When Zn₉Li in P4/mmm, No. 123 is calculated with SOGGA, the cell volume per atom is 14 Å^3/atom.
We ran DFT (PBEsol) on SnSi₄C in Imm2, No. 44 (under 8 GPa pressure) and found that its cell volume per atom is 17 Å^3/atom.
We ran DFT (PBEsol) on rock-salt PbTe in Fm-3m and found that its cell volume per atom is 33 Å^3/atom. Measurements on PbTe (Fm-3m) find a volume of 33.61 Å³/atom (298 K, diffraction).
We ran hybrid DFT (HSE06) on Ba₄SeS₂Te in Pmmm, No. 47 and found that its cell volume per atom is 37 Å^3/atom.
We ran HSE06+D3(BJ) on Th3Te3H3IBr2 in Cm and found that its cell volume per atom is 25 Å^3/atom.
When LaRuCo₂ in C2/m, No. 12 is calculated with DFT (PBEsol) (remark: doubtful: it relaxed to a cell whose proportions differ from the given one's by over 8%), the cell volume per atom is 18 Å^3/atom.
When aluminium vanadate in F-43m, No. 216 is calculated with r2SCAN-L, the cell volume per atom is 21 Å^3/atom.
When Au₂ZnSiTe₄ in I-4, No. 82 is calculated with hybrid DFT (HSE06), the cell volume per atom is 29 Å^3/atom.
When Pt5Cu in Amm2 is calculated with PET-OMat-S (machine-learned potential), the cell volume per atom is 15 Å^3/atom.
We ran PET-MAD-S 1.6 (machine-learned potential) on Cd₃HgZn₂Te₆ in Cm, No. 8 and found that its cell volume per atom is 33 Å^3/atom.
We ran PET-OMAD-S (machine-learned potential) on Si₃CSn₂ in Imm2, No. 44 and found that its cell volume per atom is 20 Å^3/atom.
When cyclohexaselenium (selenium) (under 4 GPa pressure) is calculated with r2SCAN+D3(BJ), the cell volume per atom is 23 Å^3/atom. Experiment gives Se (R-3) at ambient pressure a volume of 27.51 Å³/atom (diffraction).
We ran hybrid DFT (HSE06) on FrLaO₂ in P6₃/mmc, No. 194 and found that its cell volume per atom is 22 Å^3/atom.
We ran DFT (LDA) on V₈Pd in I4/mmm, No. 139 and found that its cell volume per atom is 13 Å^3/atom.
When Cd₅ZnSSe₅ in R3, No. 146 (-0.5% (0001) biaxial strain) is calculated with Stillinger-Weber (force field), the cell volume per atom is 26 Å^3/atom.
We ran hybrid DFT (HSE06) on L12 Ni₃Ge in Pm-3m, No. 221 (-4.5% (111) biaxial strain) and found that its cell volume per atom is 10 Å^3/atom.
When SrPbCd₂O₂S₂ in P3m1, No. 156 is calculated with rVV10, the cell volume per atom is 22 Å^3/atom.
We ran DFT (PBEsol) on Na₂N₂Cl in C2/m, No. 12 and found that its cell volume per atom is 17 Å^3/atom.
We ran HISS+SOC on Rb2TlI3 in Immm (-0.75% biaxial strain in the (001) plane) and found that its cell volume per atom is 48 Å^3/atom.
When Cu₂CaGeTe₄ in I-42m, No. 121 (-1.6% (100) biaxial strain) is calculated with hybrid DFT (HSE06), the cell volume per atom is 30 Å^3/atom.
When Ta₄AsP₇ in P1, No. 1 is calculated with HISS, the cell volume per atom is 16 Å^3/atom.
When Sc₂SeO in R-3m, No. 166 is calculated with HSE12s, the cell volume per atom is 15 Å^3/atom.
When BeTe in Fm-3m is calculated with DFT (r2SCAN), the cell volume per atom is 19 Å^3/atom.
We ran r2SCAN+SOC on eta-AuSn₄ in Ccce, No. 68 (uniaxially strained by +1.6% along [001]) and found that its cell volume per atom is 26 Å^3/atom. When unstrained AuSn4 (Aea2) is measured, the volume is 24.84 Å³/atom (diffraction).